Mn$_{2}$OSe (space group P-4m2), -2% biaxial strain in the (001) plane | PBEsol | highest spin magnetic moment among all atomic sites: 3.192 Bohr magnetons | E$_{strain}$: 4.196 meV/atom | average in-plane stress (σ$_{xx}$ + σ$_{yy}$)/2 (tensile > 0): -2.213 GPa
Ag$_{4}$F$_{7}$Fe (space group F-43m) | PBE+U | highest spin magnetic moment among all atomic sites: 4.400 Bohr magnetons
F$_{18}$Mn$_{2}$Na$_{6}$V (space group P-3m1) | r2SCAN | highest spin magnetic moment among all atomic sites: 2.820 Bohr magnetons
CFe$_{11}$TiY (space group Imm2) | PBE | highest spin magnetic moment among all atomic sites: 2.560 Bohr magnetons
ScBiFe2O6 (space group R3) | PBEsol | highest spin magnetic moment among all atomic sites: 3.632 Bohr magnetons
CCaMnO$_{4}$ (space group Ccc2) | r2SCAN | highest spin magnetic moment among all atomic sites: 4.350 Bohr magnetons
As$_{6}$CsNi$_{2}$O$_{18}$ (space group Cm) | PBE+U | highest spin magnetic moment among all atomic sites: 1.710 Bohr magnetons
CrAlO2Cl2 (space group Pmm2) | LDA (VWN) | highest spin magnetic moment among all atomic sites: 2.571 Bohr magnetons
LiBaNiF6 (space group P-31c) | r2SCAN | highest spin magnetic moment among all atomic sites: 1.010 Bohr magnetons
Na$_{3}$NiO$_{6}$V$_{2}$ (space group P-1) | r2SCAN | highest spin magnetic moment among all atomic sites: 1.650 Bohr magnetons
GeMn$_{3}$ (space group P6$_{3}$/mmc) | PBE | highest spin magnetic moment among all atomic sites: 1.582 Bohr magnetons; vs lab value: ordered moment 2.5 μB (for Mn, roughly, at 100 K, by neutron diffraction, on a powder)
nickel fluoride (NiF$_{2}$) (space group P4$_{2}$/mnm), on the lattice of VF2 | PBEsol | highest spin magnetic moment among all atomic sites: 1.724 Bohr magnetons; vs lab value: unstrained NiF2 (tetragonal, P42/mnm): ordered moment 2 μB (for Ni, 23 K)
NiO$_{6}$TiY$_{2}$ (space group P2$_{1}$/c) | PBE+U | highest spin magnetic moment among all atomic sites: 1.770 Bohr magnetons
NiAs-type manganese selenide (space group P6$_{3}$/mmc), -2% biaxial strain in the (0001) plane | LDA | highest spin magnetic moment among all atomic sites: 3.832 Bohr magnetons | E$_{strain}$: 5.069 meV/atom | average in-plane stress (σ$_{xx}$ + σ$_{yy}$)/2 (tensile > 0): -2.401 GPa
HfMnO$_{6}$Sr$_{2}$ (space group P4/mmm) | PBE (remark: not the ground state) | highest spin magnetic moment among all atomic sites: 2.727 Bohr magnetons
CuGdLaO$_{4}$ (space group I4mm) | PBE | highest spin magnetic moment among all atomic sites: 6.767 Bohr magnetons
Ce2YScO6 (space group P3m1), at 8 GPa | PBEsol | highest spin magnetic moment among all atomic sites: 0.870 Bohr magnetons
AgF$_{7}$Ni$_{3}$ (space group Imma) | PBE+U | highest spin magnetic moment among all atomic sites: 1.850 Bohr magnetons
Li$_{2}$MnO$_{6}$Si$_{2}$ (space group C2/c) | r2SCAN | highest spin magnetic moment among all atomic sites: 4.520 Bohr magnetons
NaS$_{2}$V (space group C2/m), +3% biaxial strain in the (001) plane | PBE | highest spin magnetic moment among all atomic sites: 1.802 Bohr magnetons
La2FeAlO6 (space group Fm-3m), at 7.5 GPa | vdW-DF2 | highest spin magnetic moment among all atomic sites: 3.896 Bohr magnetons
S$_{4}$TiV, 2D slab | PBEsol (remark: doubtful) | highest spin magnetic moment among all atomic sites: 0.169 Bohr magnetons
LiNbO3-type manganese titanate, at 2 GPa | PBE+U | highest spin magnetic moment among all atomic sites: 4.088 Bohr magnetons; vs lab value: MnTiO3 (R3c) at ambient pressure: ordered moment 3.9 μB (for Mn, at 2 K, by neutron diffraction)
AsFeMn$_{2}$O$_{7}$ (space group Cm) | r2SCAN | highest spin magnetic moment among all atomic sites: 4.040 Bohr magnetons